Computed values

| Crystal | Space group | Case | Method | Calculated bandgap energy [eV] | experimental value |
|---|---|---|---|---|---|
| cubic LaAlO3 | Pm-3m | -2% uniaxial strain along [001] | GW (G₀W₀@PBE) | 4.39 | unstrained LaAlO3 (R-3c): band gap = 5.6 eV (single crystal, optical measurement) |
| orthorhombic Ti3WO8 | Cmmm, no. 65 | - | PBEsol | 0.00 | - |
| trigonal GaIn3N3As | P3m1, no. 156 | +2% biaxial strain in the (11-20) plane | PBEsol | 0.00 | - |
| VNbS4 | - | sheet | rSCAN | 0.25 | - |
| tetragonal aluminium tantalate (AlTaO4) | I-4m2, no. 119 | -2% biaxial strain in the (001) plane | GW (G₀W₀@PBE) | 4.02 | - |
| ordered W0.5Mo0.5O3 | - | nanosheet, +2.4% biaxial strain in its plane | HSE06@PBE | 3.45 | - |
| trigonal Ni2Si3 | P-3m1, no. 164 | on the lattice of Pt2Si3 | LAK | 0.00 | - |
| monoclinic Al3Y2BN6 | Cm, no. 8 | at 1.5 GPa | HSEsol | 3.29 | - |